How well do first-principles methods describe graphite (C) (P63/mmc)?

Cohesive energy
- calculated, r2SCAN+rVV10: 7.71 eV/atom
- calculated, r2SCAN: 7.61 eV/atom
- expt.: 7.39 eV per atom (graphite)
- expt.: 717 kJ/mol, or 7.43 eV per atom (graphite, enthalpy of atomisation)
- expt.: 715 kJ/mol, or 7.41 eV per atom (graphite, enthalpy of sublimation)
- expt.: 7.37 eV per atom (graphite)

Lattice constant a
- calculated, LDA: 2.445 Å
- calculated, vdW-DF3-opt2: 2.463 Å
- calculated, PBEsol: 2.459 Å
- calculated, r2SCAN+D4: 2.453 Å
- calculated, rev-vdW-DF2: 2.466 Å
- calculated, r2SCAN0: 2.443 Å
- calculated, BEEF-vdW: 2.465 Å
- calculated, revPBE+D3: 2.471 Å
- calculated, LAK: 2.461 Å
- calculated, r2SCAN: 2.456 Å
- calculated, optB88-vdW: 2.466 Å
- calculated, SCAN: 2.452 Å
- calculated, optB86b-vdW: 2.467 Å
- calculated, MS2: 2.454 Å
- expt.: 2.46 Å (graphite, pyrolytic graphite)
- expt.: 2.461 Å (graphite)
- expt.: 2.461 Å (graphite)

Young's modulus
- calculated, r2SCAN+rVV10: 291 GPa
- calculated, rev-vdW-DF2: 281.2 GPa
- calculated, optB88-vdW: 288.2 GPa
- calculated, GFN1-xTB (tight binding): 275.2 GPa
- calculated, rVV10: 275 GPa
- calculated, LDA: 282 GPa
- calculated, r2SCAN+D4: 286 GPa
- expt.: 1000 GPa (graphite, single crystal, whisker, tensile modulus along whisker axis)
- expt.: 980 GPa (graphite, single crystal, whisker, along its axis)
- expt.: 998 GPa (graphite, single crystal, whisker, along whisker axis)

Lattice thermal conductivity at 300 K
- calculated, r2SCAN+rVV10: 1100 W/(m K)
- expt.: 168 W/(m K) (thermal conductivity, graphite, 293 K)
- expt.: 160 W/(m K) (thermal conductivity, graphite, 273 K, natural graphite)

Volume
- calculated, rVV10: 8.898 Å³/atom
- calculated, revPBE+D3: 8.48 Å³/atom
- calculated, vdW-DF-cx: 8.547 Å³/atom
- calculated, r2SCAN0: 9.2 Å³/atom
- calculated, SCAN: 9.06 Å³/atom
- calculated, r2SCAN: 9.22 Å³/atom
- calculated, PBE+D3: 8.87 Å³/atom
- calculated, HSEsol: 9.39 Å³/atom
- calculated, HSE06+D3: 8.78 Å³/atom
- calculated, PBEsol: 9.53 Å³/atom
- calculated, LDA: 8.565 Å³/atom
- calculated, vdW-DF: 9.299 Å³/atom
- calculated, optB86b-vdW: 8.743 Å³/atom
- calculated, PBE+D2: 8.471 Å³/atom
- expt.: 8.82 Å³/atom (diffraction)

C11
- calculated, r2SCAN+rVV10: 1106 GPa
- calculated, rev-vdW-DF2: 1060 GPa
- calculated, LDA: 1088 GPa
- calculated, optB88-vdW: 1033 GPa
- calculated, GFN1-xTB (tight binding): 1167 GPa
- expt.: 1060 GPa (graphite, velocity of sound)

C33
- calculated, rev-vdW-DF2: 42.92 GPa
- calculated, GFN1-xTB (tight binding): 23.65 GPa
- calculated, optB88-vdW: 68.57 GPa
- calculated, LDA: 30.21 GPa
- calculated, r2SCAN+rVV10: 41.5 GPa
- expt.: 36.5 GPa (graphite, velocity of sound)
- expt.: 38.7 GPa (single crystal, 300 K)
- expt.: 35 GPa (graphite, polycrystal, HOPG, fast-neutron irradiated, ultrasonic)
- expt.: 36 GPa (graphite)

C44
- calculated, LDA: 4.78 GPa
- calculated, optB88-vdW: 8.12 GPa
- calculated, rev-vdW-DF2: 5.11 GPa
- calculated, GFN1-xTB (tight binding): 0.73 GPa
- calculated, r2SCAN+rVV10: 4.3 GPa
- expt.: 4.6 GPa (graphite)
- expt.: 4 GPa (graphite, velocity of sound)
- expt.: 4.95 GPa (single crystal, 300 K)
- expt.: 4.5 GPa (graphite, single crystal, 293 K)

C13
- calculated, r2SCAN+rVV10: -4.6 GPa
- calculated, LDA: -2.68 GPa
- calculated, rev-vdW-DF2: -4.2 GPa
- calculated, optB88-vdW: -13.05 GPa
- calculated, GFN1-xTB (tight binding): 2.32 GPa
- expt.: 15 GPa (graphite, velocity of sound)
- expt.: 0 GPa (graphite, single crystal, inelastic x-ray scattering)

Thermal expansion at 300 K
- calculated, r2SCAN+rVV10: 7.2 10⁻⁶/K
- expt.: 7.8 10⁻⁶/K (graphite, 273 to 373 K)
- expt.: 7.9 10⁻⁶/K (graphite, 273 to 373 K)
- expt.: 8 10⁻⁶/K (graphite, 293 K)